{"formula": "cubic AsB", "sg": "F4̄3m", "xc": "r2SCAN shifted to the HSE06 gap", "long-wavelength limit of the optical refractive index n∞": 2.91, "optical dielectric constant": 8.50, "real refractive index (589 nm)": 3.06, "threshold energy for direct absorption of 1 per micrometer [eV]": 4.11, "computed onset–gap separation (E_onset − E_gap) [eV]": 2.28, "threshold energy for direct absorption of 10 per micrometer [eV]": 4.20, "expt.": "refractive index 3.04 (at 908 nm, Fabry-Perot interference)"}
{"formula": "CdZnGe2P4", "sg": "I-4", "xc": "r2SCAN shifted to the HSE06 gap", "long-wavelength limit of the optical refractive index n∞": 3.16, "optical dielectric constant": 9.98, "real refractive index (589 nm)": 3.72, "birefringence Δn at long wavelengths": 0.025, "birefringence Δn at 589 nm": 0.077, "threshold energy for direct absorption of 1 per micrometer [eV]": 1.99}
{"formula": "Pb2Bi2Se2S3", "sg": "P-3m1", "xc": "r2SCAN shifted to the HSE06 gap + SOC", "long-wavelength limit of the optical refractive index n∞": 4.30, "optical dielectric constant": 18.5, "real refractive index (589 nm)": 5.14, "birefringence Δn at long wavelengths": 0.279, "birefringence Δn at 589 nm": 0.091, "threshold energy for direct absorption of 1 per micrometer [eV]": 0.52}
{"formula": "C2H2O4Pb", "sg": "P212121", "xc": "r2SCAN shifted to the HSE06 gap + SOC", "long-wavelength limit of the optical refractive index n∞": 1.85, "optical dielectric constant": 3.42, "real refractive index (589 nm)": 1.89, "birefringence Δn at long wavelengths": 0.046, "birefringence Δn at 589 nm": 0.052, "Abbe number Vd": 30}
{"formula": "B₂Ba₂O₆V", "sg": "C2/m", "xc": "r2SCAN+U shifted to the HSE06 gap", "long-wavelength limit of the optical refractive index n∞": 1.85, "optical dielectric constant": 3.41, "real refractive index (589 nm)": 1.87, "birefringence Δn at long wavelengths": 0.096, "birefringence Δn at 589 nm": 0.104, "Abbe number Vd": 44}
{"formula": "CaCuS₃Y", "sg": "P2₁/m", "xc": "r2SCAN shifted to the HSE06 gap", "long-wavelength limit of the optical refractive index n∞": 2.42, "optical dielectric constant": 5.86, "real refractive index (589 nm)": 2.58, "birefringence Δn at long wavelengths": 0.080, "birefringence Δn at 589 nm": 0.118, "threshold energy for direct absorption of 1 per micrometer [eV]": 2.42}
{"formula": "LaBiO3", "sg": "P21/m", "xc": "r2SCAN shifted to the HSE06 gap", "long-wavelength limit of the optical refractive index n∞": 2.18, "optical dielectric constant": 4.73, "real refractive index (589 nm)": 2.25, "birefringence Δn at long wavelengths": 0.100, "birefringence Δn at 589 nm": 0.108, "Abbe number Vd": 23}
{"formula": "BeNaO₄P", "sg": "I4̄", "xc": "r2SCAN shifted to the HSE06 gap", "long-wavelength limit of the optical refractive index n∞": 1.53, "optical dielectric constant": 2.33, "real refractive index (589 nm)": 1.53, "birefringence Δn at long wavelengths": 0.006, "birefringence Δn at 589 nm": 0.006, "Abbe number Vd": 90, "expt.": "BeNaO4P (beryllonite, P21/c): refractive index 1.558 (at 589 nm, single listed index), size of the birefringence 0.009 (single crystal, at 589 nm)"}